{"formula": "orthorhombic Ba4O10Ru3", "sg": "No. 64", "xc": "rev-vdW-DF2", "elastic constant C33 [GPa]": 162, "elastic constant C44 [GPa]": 49.0, "elastic constant C66 [GPa]": 42.9}
{"formula": "rhombohedral AlO3Pr", "observed": "static permittivity 25 (approximate)", "xc": "RPBE", "static permittivity": 29.6}
{"formula": "monoclinic AsNaS2", "sg": "No. 14", "case": "on the r2SCAN structure", "observed": "band gap 2.23 eV", "xc": "PBE0", "calculated least direct gap [eV]": 2.70}
{"formula": "monoclinic B3Cd4LuO10", "sg": "No. 8", "case": "on the r2SCAN structure", "xc": "r2SCAN0", "calculated least direct gap [eV]": 4.97}